[r²SCAN+U] CaTi₂O₄ (calcium titanium oxide) in Cmcm: largest atomic magnetic moment = 0.64 μB, magnetization = 0.00 T, min(E_non-FM) − E_FM = -112 meV per magnetic atom
[r²SCAN+rVV10] Ni₂O(SO₄)₂·9H₂O in P1 (remark: the magnetic order is undecided): largest atomic magnetic moment = 1.94 μB, min(E_non-FM) − E_FM = -4 meV per magnetic atom
[r2SCAN] CrB2 in R-3m: largest atomic magnetic moment = 1.83 μB, magnetization = 0.00 T, abs(P(E_F)) = 0.00 %, min(E_non-FM) − E_FM = -38 meV per magnetic atom [expt.: CrB2 (P6/mmm): ordered moment 0.5 μB (for Cr, in a cycloidal order, by neutron scattering, on a very thin sample)]
[r2SCAN] In₂V₃Mo₆S₁₈ (indium vanadium molybdenum sulfide) in P1̄: largest atomic magnetic moment = 1.20 μB, magnetization = 0.02 T, abs(P(E_F)) = 38 %
[r2SCAN] Fe5GaAl4 in P4/mmm: largest atomic magnetic moment = 2.53 μB, magnetization = 0.00 T, abs(P(E_F)) = 0.00 %, min(E_non-FM) − E_FM = -119 meV per magnetic atom
[r2SCAN] Na₄MgTi₄Te₉ (sodium magnesium titanium telluride) in P3m1: largest atomic magnetic moment = 0.96 μB, magnetization = 0.00 T, abs(P(E_F)) = 38 %, min(E_non-FM) − E_FM = -13 meV per magnetic atom
[r2SCAN] Y₈Si (yttrium silicide) in P1̄ (remark: the magnetic order is undecided): largest atomic magnetic moment = 0.41 μB, magnetization = 0.13 T, abs(P(E_F)) = 6 %, min(E_non-FM) − E_FM = 2 meV per magnetic atom
[r²SCAN+rVV10] Nb₂OTe₂ in I4/mmm: largest atomic magnetic moment = 0.37 μB, magnetization = 0.00 T, abs(P(E_F)) = 0.00 %, min(E_non-FM) − E_FM = -9 meV per magnetic atom